monoclinic BeMgSe2Te4Zn4 [Cm, monoclinic] / PBEsol / formation energy: -0.55 eV per atom
tetragonal Ag2PbTe4Zn [I-42m, tetragonal] / HSE06 / formation energy: -0.25 eV per atom
D022 tantalum trialuminide, biaxially strained by -1.5% in the (100) plane, cell otherwise fixed / HSE06 / density of states within about 0.2 eV of the Fermi level: 0.101 states/eV per atom / energy relative to the unstrained cell: 7.890 meV/atom / mean in-plane stress, positive in tension: -5.586 GPa
orthorhombic Ag2Cs2HgSe4Zn [C222, orthorhombic] / rMS-RPBEl / hole mass (harmonic mean over directions): 0.553 m_e
orthorhombic Au3La2Si [Pmm2, orthorhombic] / PET-OMAD-S (machine-learned potential) (remark: doubtful: it relaxed to a cell whose proportions differ from the given one's by over 8%; without LO-TO splitting) / highest zone-center phonon frequency: 293 cm⁻¹
ZnFeP2O7 [P1] / PBEsol+DMFT / largest lasting moment of a d shell in the paramagnet: 3.872 μB / largest instantaneous moment of a d shell: 3.889 μB
tetragonal Cu2GaZn4 [I4/mmm, tetragonal] / PBEsol / lowest optical phonon at the zone centre (negative if imaginary): -56.98 cm⁻¹
orthorhombic AuGa [Pnma, orthorhombic] / rMS-RPBEl / volume: 17.6 Å³ per atom [expt.: volume = 17.14 Å³/atom (diffraction)]
hexagonal CCaFO3Rb [P-6m2, hexagonal] / r2SCAN / density: 3.245 g/cm³ / mean distance to the nearest neighbour: 1.794 Å / lattice constant a: 5.136 Å / lattice constant c: 4.581 Å / mean distance from the Ca site to its 8 nearest neighbours: 2.504 Å
tetragonal CuNb7 [P4/mmm, tetragonal] / r²SCAN+SOC / volume: 17.3 Å³ per atom
hexagonal B4TaTi [P6/mmm, hexagonal] / PET-MAD-S 1.6 (machine-learned potential) / volume: 8.8 Å³ per atom
rhombohedral AuBaZn2 [R3m, rhombohedral] / HSE06 / formation energy: -0.40 eV per atom